Calculated properties

Compound; Space group; System; Theory; Remark; V/N [Å³ per atom]; experiment
tetragonal LiCuSc₂Se₄; I-42m, no. 121; -; OFR2; -; 24.5; -
CsTlCu2Br2Cl2; C2; -; PBEsol; -; 31.6; -
orthorhombic TaNi₃; Fmmm, no. 69; -; LDA; -; 11.6; TaNi3 (Pmmn): volume = 12.22 Å³/atom (diffraction)
Au2AgGa; P4/mmm; -; LDA; -; 16.5; -
tetragonal Pt₂B; P4/mmm, no. 123; -; PBEsol; -; 12.8; -
cubic ZrAuCu₄; F-43m, no. 216; -; EAM (force field); -; 13.8; -
orthorhombic In₂S₂Se; Imm2, no. 44; -; r²SCAN; -; 27.8; -
monoclinic ZnWSe₄; C2/c, no. 15; 3 GPa; rVV10; -; 23.6; -
rhombohedral In₆WO₁₂; R-3, no. 148; -; r²SCAN; -; 12.3; volume = 12.19 Å³/atom (diffraction)
hexagonal ZrLiSi; P-6m2, no. 187; -; PBEsol; -; 15.7; -
tetragonal NbPd₂Al; P4/mmm, no. 123; 2 GPa; r²SCAN; -; 14.9; -
tetragonal Al₃P₂As; P-4m2, no. 115; 1 GPa; r²SCAN; -; 21.0; -
tetragonal Al₃NAs₂; I-4m2, no. 119; +1.5% equibiaxial strain in (001); PET-MAD-S 1.6+D3(BJ) (machine-learned potential); -; 17.9; -
cubic CsCdCl₃; Pm-3m, no. 221; -; PBEsol+D3; -; 27.8; volume = 28.12 Å³/atom (diffraction)
tetragonal AgCd₂GaSe₄; I-42m, no. 121; -; PBE0; -; 27.0; -
monoclinic BeAu₂I₃Br; Cm, no. 8; -; r²SCAN; doubtful: this method may have relaxed the cell to another structure than the given one; 34.1; -
tetragonal SnSi₂; I4₁/amd, no. 141; +1.6% equibiaxial strain in (110); AM05; -; 24.9; -
rhombohedral MgHgO₂; R-3m, no. 166; 16 GPa; PBEsol; -; 11.7; -
LaPtSn; P-6m2; -1.2% biaxial strain in the (11-20) plane; r²SCAN; -; 24.8; unstrained LaPtSn (Pnma): volume = 23.63 Å³/atom (diffraction)
CSi4; I-4m2; -; HSE06; -; 15.7; -
monoclinic Ba₄AgAs; P2/m, no. 10; -; r2SCAN+D3(BJ); -; 50.9; -
Cd2HgSe3; Cm; -; r²SCAN; -; 29.1; -
InYAl4; P-3m1; -; SCAN; -; 19.8; -
orthorhombic AlInGa₂O₄F₄; Amm2, no. 38; -; PBEsol; -; 12.1; -
orthorhombic Al₅P₄As; Imm2, no. 44; -; GFN1-xTB (tight binding); -; 21.5; -
monoclinic Cs₃Rb₃Au₂Br₄; C2/m, no. 12; -; r²SCAN; -; 45.2; -
rhombohedral Ca₄TeSe₃; R-3m, no. 166; -; optB88-vdW; -; 27.7; -
Ba2ZnCd3Al2Si2; C2; -; HSE06; -; 24.0; -
Ba2CoSbO6; Fm-3m; -; PBEsol; not the ground state; 13.1; -
WAlO4; Cmmm; -; rSCAN; -; 9.9; WAlO4 (C2/m): volume = 9.78 Å³/atom (diffraction)
monoclinic HfV₂S₂Se₃Te; Cm, no. 8; -; rVV10; -; 22.4; -
orthorhombic K₂AgSb; Cmcm, no. 63; uniaxial [100] strain of -1.5%; vdW-DF3-opt1; -; 32.2; unstrained K2AgSb (C2221): volume = 33.97 Å³/atom (diffraction)